First-principles data

Task: estimate the DFT (PBEsol) result for Sb on the Se site (Sb_Se) (next to 2 Mo and 1 W) in a sheet of ordered W0.5Mo0.5Se2 (1/24 substitution).
Answer: work function 5.2 eV

Q: What does DFT (PBE) give for the (100) AgCuIn4 surface (I422) (6.8 Å slab)?
A: The work function is 3.9 eV.

Task: estimate the DFT (PBE) result for the (001) FeSi-type PtGa surface (9.9 Å slab).
Answer: work function 4.6 eV

Q: What does DFT-LDA give for the (001) surface of TaGaAs (C2) (11.3 Å film)?
A: The work function is 4.3 eV.

Q: What does DFT (PBEsol) give for the (100) PtNiAl2 surface (Pmn21) (8.3 Å slab)?
A: The work function is 4.8 eV.

Q: What does DFT (PBEsol) give for the (010) AgAu2 surface (Immm) (6.1 Å slab)?
A: The work function is 5.0 eV.

Q: What does DFT (PBE) give for the (100) ordered Mg0.5Zn0.5O surface (Cmmm) (11.6 Å slab)?
A: The work function is 5.3 eV.

Q: What does DFT (PBEsol) give for Bi on the Cu site (Bi_Cu) in a sheet of CuO (x_Bi = 25%) (remark: doubtful)?
A: The work function is 4.5 eV.

Task: estimate the PBE+D3(BJ) result for a sheet of InSbTe3 (R3m) (2 layers) (remark: doubtful).
Answer: work function 5.1 eV

Q: What does DFT (PBEsol) give for a nanosheet of ordered AlTa0.75Nb0.25Te4?
A: The work function is 4.9 eV.

Q: What does DFT (PBE) give for the (110) B2 NiMn surface (Pm-3m) (10.3 Å slab)?
A: The work function is 4.6 eV.

Q: What does r2SCAN meta-GGA give for a (010) thin film of WGeSi (film thickness ca. 8 Å, Miller indices {001} referred to the underlying tetragonal lattice)?
A: The work function is 4.4 eV.

Q: What does DFT (PBE) give for the (11-20) surface of ZrTiGe2 (R-3m) (7.6 Å film)?
A: The work function is 4.3 eV.

Task: estimate the DFT-LDA result for the (110) AgCu surface (P4/nmm) (5.9 Å slab) (remark: doubtful: the k-mesh, or the interpolation on it, may be too coarse).
Answer: work function 4.9 eV

Q: What does PBE+D3(BJ) give for a (111) thin film of Ag3Au (≈7 Å thick, Ag → Cd substitution at the outermost Ag sites)?
A: The work function is 4.1 eV.

Experiment gives BiTeCl (P63mc) a work function of 6.2 eV ((001) face, 300 K, secondary photoelectron cutoff).
Task: estimate the PBE+D3 result for a nanosheet of BiTeCl (P63mc) (4-layer slab) (remark: doubtful).
Answer: work function 4.1 eV